DFT results

At the PET-OMat-S (machine-learned potential) level, a nanosheet of tantalum diselenide (TaSe2) shows a formation energy from the elements of -0.82 eV atom⁻¹.

At the r2SCAN level, GaAlSc4N6 (C2/m) (under biaxial strain of +2.4% in the (001) plane) shows an electron effective mass of 0.40 mₑ.

According to PBEsol+D3, NaLiSO (P3m1) has a volume of 15.9 Å³/atom.

At the LDA level, SnZn5 (R32) (under an applied pressure of 10 GPa) shows a volume of 14.5 Å³/atom.

At the PBE level, Co10Ho4NaP10 (I4/m) shows a volume of 13.7 Å³/atom.

Measurements on unstrained CdS (sphalerite, F-43m) find a band gap of 2.42 eV (298 K). According to HSE06, cadmium sulphide (CdS) (P63mc) (under biaxial strain of -0.5% in the (10-10) plane) has a calculated Eg (direct) of 2.109 eV.

When unstrained CuAlO2 (delafossite, R-3m) is measured, the highest zone-centre phonon is 767 cm⁻¹ (powder, Raman spectroscopy). According to CHGNet 0.3.0 (machine-learned potential), 2H-cuprous aluminate (-3% strain applied along the [0001] axis) (remark: without LO-TO splitting) has a highest phonon wavenumber at q = 0 (without LO–TO splitting) of 751 cm^-1.

According to LDA, Al4P2AsSb (Pmm2) has a frequency of the lowest Γ-point optical mode (negative values denote imaginary frequencies) of 71.96 cm^-1.

According to LDA, indium(III) sulfide (In2S3) (R-3m) (+2% strain applied along the [1-100] axis) has a strain-induced change in total energy of 2.636 meV atom⁻¹ and a uniaxial stress (tension positive) of 1.970 GPa.

According to HSE06, NbRuO4 (Cmmm) has a highest spin magnetic moment among all atomic sites of 0.620 μ_B.

At the PBEsol level, Cu2Al3 (P-3m1) shows a mean density of states in a window of roughly ±0.2 eV centred on EF of 0.267 states/eV per atom.

At the PBE+D3(BJ) level, ReSSe (P-1) shows a volume of 19.0 Å³/atom.

At the PBE level, Ga2In2SeTe3 (Fmm2) (+3% strain applied along the [010] axis) shows a distance from Te to its farthest first-shell neighbor of 2.685 Å and a mean lateral strain ε_lat of -0.587 %.

According to BLYP, ZrHfN2 (C2/m) (+3% strain applied along the [001] axis) has a mean density of states in a window of roughly ±0.2 eV centred on EF of 0.255 states/eV per atom.

At the PBE+U level, Mg2VFe3O8 (C2/m) shows a magnetic moment of 0.21 μB per atom.

According to PBE, Ti3ZrO8 (P1) (under biaxial strain of -0.5% in the (001) plane) has a volume of 12.4 Å³/atom.

At the r2SCAN+rVV10 level, VMoTe2Se2 (P3m1) (under biaxial strain of +1.5% in the (0001) plane) shows a mean density of states in a window of roughly ±0.2 eV centred on EF of 0.146 states/eV per atom, a spin polarization near the Fermi level of 54.87 % and a highest spin magnetic moment among all atomic sites of 1.210 μ_B.

According to PBE+D3(BJ), SnMgO2 (Pm) (under an applied pressure of 2.5 GPa) has a volume of 15.0 Å³/atom.

At the vdW-DF-cx level, HgCdMg4As4 (Pm) (remark: doubtful: the gap is so narrow that the bands may be inverted) shows an electron effective mass of 0.04 mₑ.

As measured, Sb (R-3m) has a volume of 30.14 Å³/atom (diffraction). According to r2SCAN, rhombohedral antimony (R-3m) has a volume of 31.3 Å³/atom.

At the HSE06@PBE level, molybdenum sulfide selenide (MoSeS) (P-3m1) (under biaxial strain of -0.8% in the (0001) plane) shows a calculated Eg (direct) of 1.293 eV.

At the r2SCAN+rVV10 level, Pb2SeTe (Pmn21) shows an electron effective mass of 0.16 mₑ.

At the PBE level, BeLiAs (P4/nmm) (under biaxial strain of +2.25% in the (110) plane) shows a total (electronic + ionic) dielectric constant of 17.3.

At the PBE level, SnCdO2 (P4mm) (at 3 GPa) shows an electron effective mass of 0.35 mₑ.